SrScIO6 [P-31c] / r2SCAN / enthalpy of formation -2.1 eV/atom
rhombohedral MgZr(BO3)2 [R-3] / HSE06 / enthalpy of formation -2.9 eV/atom
Na2LiAlF6 [P21/c] / r²SCAN+rVV10 / enthalpy of formation -3.5 eV/atom
tetragonal Y3Si2 [P4/mbm] / optB86b-vdW / enthalpy of formation -0.8 eV/atom
orthorhombic ZnSiAsP [I212121] / HSE06 / enthalpy of formation -0.3 eV/atom
tetragonal PdAu3 [I4/mmm] / r2SCAN / enthalpy of formation -0.1 eV/atom [experiment: PdAu3 (alloy, Fm-3m): formation enthalpy = -32 kJ/mol, or -0.082 eV/atom (298 K, direct reaction calorimetry)]
orthorhombic Ru5Rh3 [Pmm2] / r²SCAN+rVV10 / enthalpy of formation 0.0 eV/atom
trigonal Bi3TeS2 [P-3m1] / r²SCAN+rVV10 / enthalpy of formation -0.3 eV/atom
Fe14CoGa [Cmmm] / r2SCAN / enthalpy of formation -0.1 eV/atom
orthorhombic Zn2AlO2N [Pca21] / r2SCAN / enthalpy of formation -1.7 eV/atom
hexagonal LuInO3 [P63cm] / r2SCAN / enthalpy of formation -2.8 eV/atom
rhombohedral Li3H2 [R-3m] / r²SCAN+rVV10 / enthalpy of formation -0.3 eV/atom
rhombohedral Sc8As4S3 [R-3m] / r2SCAN / enthalpy of formation -1.7 eV/atom
rock-salt lanthanum monophosphide / r²SCAN+rVV10 / enthalpy of formation -1.8 eV/atom [experiment: formation enthalpy = -72.2 kcal/mol (NaCl type)]
tetragonal HoNiIn5 [P4/mmm] / r²SCAN+rVV10 / enthalpy of formation -0.4 eV/atom
rhombohedral CeAuAl4Ge2 [R-3m] / r2SCAN / enthalpy of formation -0.5 eV/atom
orthorhombic Sr3As4 [Fdd2] / r²SCAN+rVV10 / enthalpy of formation -1.2 eV/atom
CaAu2O4 [I41/a] / r2SCAN / enthalpy of formation -1.2 eV/atom
rhombohedral Li7NbO6 [R3] / r²SCANh / enthalpy of formation -2.3 eV/atom
tetragonal MgIn2Ge2 [P4/mbm] / r²SCAN+rVV10 / enthalpy of formation 0.1 eV/atom
1:2 ordered perovskite barium zinc tantalum oxide / r2SCAN / enthalpy of formation -3.1 eV/atom
cubic Sr3Bi5O12 [Ia-3d] / r2SCAN / enthalpy of formation -1.7 eV/atom
orthorhombic Sc12MgCo5 [Immm] / r2SCAN / enthalpy of formation -0.1 eV/atom
Ba5Sb2O2 [Ima2] / r2SCAN / enthalpy of formation -2.0 eV/atom
BaMg5Bi4 [P-3m1] / r²SCAN+rVV10 / enthalpy of formation -0.5 eV/atom
tetragonal Hf2Pd3Zn [P4mm] / r2SCAN / enthalpy of formation -0.7 eV/atom
cubic MnGa4 [Im-3m] / r2SCAN / enthalpy of formation -0.1 eV/atom
orthorhombic Hf5Sn2 [Cmcm] / r2SCAN / enthalpy of formation -0.3 eV/atom
CaMg2F6 [P-31m] / r2SCAN / enthalpy of formation -3.9 eV/atom
foordite (tin niobate) / r²SCAN+rVV10 / enthalpy of formation -2.6 eV/atom
tetragonal YPt7Ge2 [I4/mmm] / r2SCAN / enthalpy of formation -0.7 eV/atom
orthorhombic Ti3Tc [Immm] / r2SCAN / enthalpy of formation -0.3 eV/atom